Simulation summary

Within DFT-r2SCAN, Al<sub>As</sub><sup>×</sup> (site 6 of 6) in triclinic In<sub>2</sub>Ga<sub>3</sub>AlAs<sub>6</sub> (#1) (supercell of 24 atoms) (remark: doubtful: the moment doesn't fit the electron count, so bands are partly filled on this k-mesh) is found to have a net spin moment of the cell of 0.761 μB and a largest spin moment on one atom of 0.065 μB.
Within PET-OMat-S (machine-learned potential), the (010) surface plane of monoclinic bismuth antimonide (BiSb) (#11) (thickness t = 13.4 Å) is found to have a surface energy of 0.39 J/m².
Co4HfZrSi4 (C2/m) was studied in r²SCAN+rVV10 (remark: doubtful: it includes the strain energy of another functional's geometry), where its formation energy equals -0.75 eV per atom.
Within BLYP, titanium nitride (TiN) is found to have a density of states within about 0.2 eV of the Fermi level of 0.425 states/eV per atom and a mean Fermi velocity of 6.909 10⁵ m/s.
Within revTPSS, B2 SrCd is found to have a density of states within about 0.4 eV of the Fermi level of 0.732 states/eV per atom.
Fe2CoNi (Cm) was studied in DFT (LDA), where its net magnetic moment equals 1.83 μB per atom.
FeCoNiAl (P4mm) was studied in PET-OMat-S (machine-learned potential), where its shear modulus (Hill average) equals 57.77 GPa, its Young's modulus (Hill average) equals 154.7 GPa, its elastic constant C11 equals 183.0 GPa, its elastic constant C12 equals 149.0 GPa, its elastic constant C13 equals 145.7 GPa and its elastic constant C33 equals 194.6 GPa.
Within PET-MAD-S 1.6 (machine-learned potential), cubic tantalum (Ta) (#229) is found to have a volume of 18.1 Å³ per atom. As measured, it has a volume of 18.06 Å³/atom (diffraction).
the hexagonal Li<sub>2</sub>AgP (0001) surface (#194) (thickness t = 3.8 Å) was studied in DFT-PBE, where its ionization potential equals 1.97 eV.
Within DFT-PBEsol, monoclinic Pb<sub>6</sub>C<sub>4</sub>SnGe (#5) is found to have a formation energy of 1.23 eV per atom.
monoclinic InGaTe<sub>2</sub> (#6) was studied in DFT-HSE06, where its computed smallest direct gap equals 0.786 eV.
the WZ indium arsenide (11-20) surface (thickness t = 8.7 Å) was studied in DFT (LDA), where its electron affinity equals 4.27 eV. Experimentally, InAs (phase not stated) has an electron affinity of 4.9 eV (vacuum-cleaved surface).
The (11-20) surface of MgGeN2 (P3m1) (8.1 Å film) was studied in DFT-HSE06, where its electron affinity equals 3.83 eV.
V<sub>N</sub><sup>×</sup> (next to 1 Hf, 3 Ti and 2 Zr) in monoclinic HfZrTi<sub>4</sub>N<sub>6</sub> (#12) (relative to the pure elements, supercell of 24 atoms) was studied in DFT (LDA) (remark: doubtful: it includes the strain energy of another functional's geometry), where its formation energy equals 4.07 eV.
fcc lanthanum (#225) was studied in DFT (LDA), where its volume equals 31.8 Å³ per atom. In experiments on it, the volume is 37.03 Å³/atom (diffraction).
Within DFT-r2SCAN, tetragonal AgSbTeSe (#119) is found to have a formation energy of -0.08 eV per atom.